Calculated properties

According to r2SCAN, Co2TaB4 [Immm, orthorhombic] has a formation energy from the elements of -0.48 eV/atom.
According to r2SCAN, a barium substitutional on strontium in AgLa2Sr [P4mm, tetragonal] (1/8 substitution) has a mean density of states in a window of roughly ±0.4 eV centred on EF of 1.168 states/eV per atom.
According to r2SCAN, a sulfur substitutional on oxygen (site 1 of 4) in ordered Mg0.875Zn0.125O [Pmmm, orthorhombic] (1/16 substitution) has a lattice parameter a of 3.037 Å, a b of 6.067 Å, a cell parameter along the c axis of 8.537 Å, a mean dopant-site bond length (CN = 6) of 2.299 Å and a volumetric strain based on volume per atom of 5.703 %.
According to PBEsol+D3(BJ), AuCaAs [P31m, trigonal] has a calculated E_LUMO − E_HOMO of 0.000 eV.
At the r2SCAN level, Nb6AgHg3 [Amm2] shows a density of 11.20 g cm⁻³, an average nearest-neighbor distance ⟨dNN⟩ of 2.859 Å, a lattice parameter a of 4.813 Å, a b of 4.813 Å, a cell parameter along the c axis of 16.22 Å and an Ag–neighbour distance averaged over the 14 closest atoms of 3.141 Å.
At the SevenNet-l3i5 (machine-learned potential) level, AlNi2SiGe2 [P1, triclinic] shows a formation energy from the elements of -0.35 eV/atom.
At the r2SCAN level, Sn3NiIr2Sc3 [P-62m, hexagonal] shows a formation energy from the elements of -0.85 eV/atom.
According to r2SCAN, a gold substitutional on platinum in cubic AlPt3 (1/24 substitution) has an energy of substitution of 0.67 eV.
At the HSE06 level, karelianite (vanadium(III) oxide) (remark: doubtful) shows a calculated Eg of 0.71 eV. As measured, V2O3 (monoclinic, C2/c) has an optical gap of 0.66 eV (low-temperature insulating phase).
At the PBEsol level, SnZn2Ag2 (100) [P4/mbm, tetragonal] (11.7 Å thick) shows a γ_surf of 0.77 J m⁻².
At the r²SCAN+rVV10 level, a manganese substitutional on scandium (site 2 of 3) in ordered Sc0.75In0.25N [Pmmn, orthorhombic] (1/12 substitution) shows an energy of substitution of 3.84 eV.
At the PBEsol level, a nitrogen substitutional on sulfur in UPS [P4/nmm, tetragonal] (1/8 substitution) shows a lattice parameter a of 3.684 Å, a cell parameter along the c axis of 7.645 Å, a mean dopant-site bond length (CN = 5) of 2.519 Å and a volumetric strain based on volume per atom of -2.938 %.
At the HSE06 level, ScTaO4 (scandium tantalate) [Pmn2_1, orthorhombic] shows a calculated smallest valence-to-conduction band gap at the same k-point of 5.923 eV.
At the PBEsol+U+SOC level, RuFeSrO6 [P312, trigonal] (remark: doubtful: it includes the strain energy of another functional's geometry) shows a mixing energy relative to SrRu2O6 and SrFe2O6 in the P-31m structure of 38.02 meV atom⁻¹.
According to r2SCAN, Al6Ga3Zn2 [R-3m, rhombohedral] has a mean density of states in a window of roughly ±0.4 eV centred on EF of 0.316 states/eV per atom.
At the HSE06 level, a chlorine substitutional on tellurium (site 1 of 3) in Hg6SeTe5 [P2, monoclinic] (1/10 substitution) (remark: doubtful: it includes the strain energy of another functional's geometry) shows an energy of substitution of 0.04 eV.
At the rMS-RPBEl level, a carbon substitutional on oxygen in alpha-cristobalite silica [P4_12_12, tetragonal] (3.12% C-doped) shows a net spin magnetic moment per cell of 2 μB and a maximum spin magnetic moment on a single atom of 0.844 μB.
According to PBEsol, SnScZr5Mg [Amm2, orthorhombic] has a longitudinal acoustic velocity (polycrystalline average) of 4.914 km s⁻¹, a transverse acoustic velocity vT in polycrystalline form of 2.642 km s⁻¹ and a Debye temperature from elastic constants of 315.1 K.
According to r2SCAN, Rh3W (10-11) [P6_3/mmc, hexagonal] (9.6 Å thick) has a calculated Eg of 0.00 eV.
According to mBEEF, Mg2SrP2 (11-20) [P-3m1, trigonal] (10.7 Å thick) (remark: doubtful: it includes the strain energy of another functional's geometry) has a γ_surf of 0.93 J m⁻².
According to PBEsol, the neutral selenium vacancy (site 2 of 2) in Sc4PSe2S [P2/m, monoclinic] (supercell size: 32 atoms) has a mean density of states in a window of roughly ±0.4 eV centred on EF of 0.459 states/eV per atom.
At the r2SCAN level, Fe6Ge2P (10-10) [P-62m, hexagonal] (16.4 Å thick) shows an average nearest-neighbor distance ⟨dNN⟩ of 2.340 Å, a distance between the top and bottom atomic planes of the slab of 15.31 Å and a minimum nearest-neighbour distance of 2.205 Å.
According to PBEsol, the (100) surface of Zn3SSe2 [I-4m2] (3.9 Å film) has a VBM depth below vacuum of 5.77 eV.
At the r²SCAN+rVV10 level, neutral niobium on the manganese site in Ru2MnNb [P4/mmm, tetragonal] (32-site supercell, all Δμ = 0 relative to the elemental phases) shows an E_form of -0.15 eV.
According to r2SCAN, Au3GeSb [P-1, triclinic] (remark: doubtful) has a formation energy from the elements of 0.06 eV/atom.
At the HSE06 level, CoRuTi2Si2 (100) [Pmn2_1, orthorhombic] (7.6 Å thick) shows a calculated Eg of 0.00 eV.
According to r2SCAN, LaMn2SiN [Cmcm] (remark: not the ground state) has a magnetic moment of 0.87 μ_B/atom.
According to PBEsol+D3(BJ), a sulfur substitutional on phosphorus (next to 2 Ga and 2 In) in GaInPAs [Pmm2, orthorhombic] (1/8 substitution) (remark: doubtful: it includes the strain energy of another functional's geometry) has an energy of substitution of -0.11 eV.
At the AM05 level, L12 Cu3Pt shows an average volume per atom of 12.2 Å³ per atom.
According to HSE06, Al4CaSrO8 [Imm2, orthorhombic] has a calculated widest DOS gap near the Fermi level EF of 6.051 eV and a calculated E_LUMO − E_HOMO of 6.051 eV.
According to HSE06, Bi2S3O12 [C2/c] has a lattice parameter a of 17.53 Å, a b of 6.838 Å, a cell parameter along the c axis of 8.734 Å and a β (conventional cell) of 102.2 °. Measurements on Bi2S3O12 (C2/c) find a = 17.338, b = 6.778, c = 8.31 Å (X-ray powder diffraction, on the paper's own axes).
At the r²SCAN-L level, In7HfPt12 [P-6m2, hexagonal] (close dopant pair) shows a mean density of states in a window of roughly ±0.4 eV centred on EF of 0.264 states/eV per atom.